DFT results

- BiYO3 (R3c, rhombohedral): HSE06 hybrid DFT computed lowest direct bandgap 4.70 eV, computed SOC-corrected band gap 4.14 eV, mass per unit volume 7.03 g/cc, formation energy ΔE_cp relative to the most competing phases 64 meV atom⁻¹; vs experiment: BiYO3 (defective fluorite-type cubic, Fm-3m): smallest direct gap 3.6 eV (film, spectroscopic ellipsometry and optical transmission)
- RbAs (P2_12_12_1, orthorhombic): HSE06 hybrid DFT computed lowest direct bandgap 1.25 eV, computed SOC-corrected band gap 1.24 eV
- SnCdCuAgSe4 (I-4, tetragonal): HSE06 hybrid DFT computed lowest direct bandgap 0.61 eV, computed SOC-corrected band gap 0.52 eV
- pyrochlore indium germanate: HSE06 hybrid DFT computed lowest direct bandgap 3.18 eV; vs experiment: In2Ge2O7 (C2/m): band gap 4.43 eV
- strontium gallium tantalate (Sr2GaTaO6) (I4/m, tetragonal): HSE06 hybrid DFT computed lowest direct bandgap 5.69 eV
- La6MoO12 (R-3): HSE06 hybrid DFT computed lowest direct bandgap 3.93 eV, mass per unit volume 6.18 g/cc, formation energy ΔE_cp relative to the most competing phases 17 meV atom⁻¹
- silver thioarsenate (Ag3AsS4) (Pmn2_1, orthorhombic): HSE06 hybrid DFT computed lowest direct bandgap 1.73 eV, computed SOC-corrected band gap 1.70 eV
- LaTeCl (Pnma): HSE06 hybrid DFT computed lowest direct bandgap 1.54 eV
- Mg3In2Se6 (R3): HSE06 hybrid DFT computed lowest direct bandgap 2.00 eV, computed SOC-corrected band gap 1.96 eV
- In2Si2O7 (C2/m): HSE06 hybrid DFT computed lowest direct bandgap 4.78 eV, computed SOC-corrected band gap 4.71 eV
- Sn2BeMgP4 (I-4, tetragonal): HSE06 hybrid DFT computed lowest direct bandgap 1.94 eV, computed SOC-corrected band gap 1.85 eV
- PtGeSb (Pbca, orthorhombic): HSE06 hybrid DFT computed lowest direct bandgap 0.46 eV, computed SOC-corrected band gap 0.33 eV
- InBiTe (Pnma, orthorhombic): HSE06 hybrid DFT computed lowest direct bandgap 1.07 eV, computed SOC-corrected band gap 0.52 eV, mass per unit volume 6.94 g/cc, formation energy ΔE_cp relative to the most competing phases -3 meV atom⁻¹
- Cu2GeTeS2 (Cc): HSE06 hybrid DFT computed lowest direct bandgap 1.25 eV, computed SOC-corrected band gap 1.14 eV
- BaMg2P2 (P-3m1): HSE06 hybrid DFT computed lowest direct bandgap 2.50 eV, computed SOC-corrected band gap 1.76 eV
- TlNdTe2 (R-3m): HSE06 hybrid DFT (remark: 4f levels left out) computed lowest direct bandgap 1.82 eV, computed SOC-corrected band gap 0.84 eV